First-principles data

| Compound | Symmetry | Case | expt. | Method | Result |
|---|---|---|---|---|---|
| KCdAs | P63/mmc | - | - | DFT-HSE06 | theoretical bandgap 0.49 eV |
| Y8Rh5C12 | C2/m | - | - | DFT-r2SCAN | volume 14.6 Å3/atom |
| Na3Sr3GaAs4 | P63mc | - | - | DFT-r2SCAN | modulus of rigidity (G) 23 GPa; Young's modulus (Y) 58 GPa |
| Ba2SiSe2S2 | P21/m | - | - | DFT-r2SCAN | electronic dielectric permittivity εel (r2SCAN meta-GGA) 4.70 |
| Cs4AuCl3 | Cmmm | - | - | DFT-HSE06 | theoretical direct band gap 4.11 eV; theoretical electronic band gap Eg with SOC included 3.93 eV |
| tetragonal BaO2 | I4/mmm | - | - | the study of doping limits (r²SCAN+rVV10, against HSE06's band edges) | p-type pinning level E_pin − E_VBM 0.32 eV |
| Sc11GaAl12N24 | Pm | - | - | DFT-HSE06 | theoretical electronic band gap Eg with SOC included 4.41 eV; density ρ 3.52 g/cm³; formation energy with respect to competing phases 187 meV/atom |
| Tl2TiGe3O9 | P63/m | - | volume 14.48 Å³/atom (diffraction) | DFT-HSE06 | volume 14.8 Å3/atom |
| CaMg8Cd4Zn3S16 | I-4m2 | - | - | r²SCANh | theoretical electronic band gap Eg with SOC included 3.54 eV; density ρ 3.14 g/cm³; formation energy with respect to competing phases 53 meV/atom |
| Ba2VS4 | Pnma | - | - | DFT-r2SCAN | Wulff crystal sphericity 0.90 |
| Y12Co6Si | Im-3 | (211) surface | - | DFT-r2SCAN | γ_surf 1.25 J m⁻² |
| InAsTe3 | P21/c | (12-2) surface | - | r²SCAN+rVV10 | γ_surf 0.25 J m⁻² |
| rocksalt-derived Mg2NbN3 | C2/m | - | - | DFT-r2SCAN | E_form -1.24 eV/atom |
| CaZnTi2O6 | R3 | neutral O vacancy, O-rich | - | DFT-r2SCAN | E_f 5.47 eV |
| CuIn3Se5 | P1 | - | - | r²SCAN+rVV10 | density ρ 5.54 g/cm³; formation energy with respect to competing phases 5 meV/atom; crystal binding energy relative to isolated atoms 3.44 eV/atom |
| Bi2GeO5 | Cmc21 | - | - | r²SCAN+rVV10 | electron DOS mass 0.53 m0; density of states effective mass of holes mdh 3.33 m0; minimum energy separation to the next conduction band for states near the CBM 1.20 eV; minimum directional electron effective mass 0.39 m0; electron effective mass in the heaviest direction 1.02 m0; absolute CBM offset between spin channels 0.00 eV |
| Tl2CdGeTe4 | I-42m | - | - | DFT-r2SCAN | density ρ 6.97 g/cm³; formation energy with respect to competing phases -6 meV/atom; crystal binding energy relative to isolated atoms 2.62 eV/atom |
| Ac5Ir2O12 | C2/m | - | - | DFT-r2SCAN | bulk modulus K 129 GPa |
| LaLuO3 | Pnma | - | - | an estimate of Ce³⁺'s light (r²SCAN+U ΔSCF and a learned potential's force constants, scaled to measurement) | predicted energy of the 5d–4f luminescence of Ce³⁺ 3.54 eV |
| MoPd2 | Immm | - | - | DFT-r2SCAN | density ρ 11.55 g/cm³; formation energy with respect to competing phases -11 meV/atom; crystal binding energy relative to isolated atoms 4.69 eV/atom; density of states at the Fermi level 0.67 per eV per atom |
| Sc2ZrN3 | P-3m1 | - | - | DFT-r2SCAN | density ρ 5.33 g/cm³; crystal binding energy relative to isolated atoms 6.82 eV/atom; density of states at the Fermi level 0.164 per eV per atom |
| hexagonal GeSb2Te4 | R-3m | - | density 6.467 g/cm³ (stable, layered, calculated from lattice parameters) | r²SCAN+rVV10 | density ρ 6.33 g/cm³; crystal binding energy relative to isolated atoms 2.91 eV/atom |
| CaCu2Sn2 | P4/nmm | (112) surface | - | DFT-r2SCAN | work function φ 4.09 eV |
| α-GdC2 | - | - | - | DFT-r2SCAN | contribution of {001} to the surface area of the equilibrium crystal shape (ECS) 25.9 % |